Calculated properties

WAlGdO₆ in P3̄1c by r2SCAN+U => volume per atom 12.0 A^3/atom
NbCoBa₄O₈ in Cmmm by r2SCAN+U => net magnetization 0.00 μB per atom
Co₉P in R32 by DFT-r2SCAN => highest magnetic moment on any atom 2.00 Bohr magnetons, magnetisation μ0M 1.68 T, absolute spin polarisation at the Fermi level 65 %, energy change from FM to the most stable non-FM ordering 183 meV per magnetic atom
Tl₂TeSe₄ in C2/m by r2SCAN+rVV10 (remark: the crystal is unstable) => exothermicity of the O₂ uptake reaction 3.26 eV per molecule
FeLaO₃ in P31c by r2SCAN+U => K0 104 GPa [experiment: FeLaO3 (Pnma): bulk modulus 172 GPa (high-pressure diffraction)]
Au₆Cs₄S₅ in P31m by DFT-PBE => formation energy from the elements -0.71 eV per atom
BeH₂ in I4̄m2 by DFT-r2SCAN => volume per atom 8.6 A^3/atom [experiment: BeH2 (Ibam): volume 8.09 Å³/atom (diffraction)]
ZrNb4Be2Si in Fmm2, no spin by DFT-r2SCAN => calculated energy gap 0.00 eV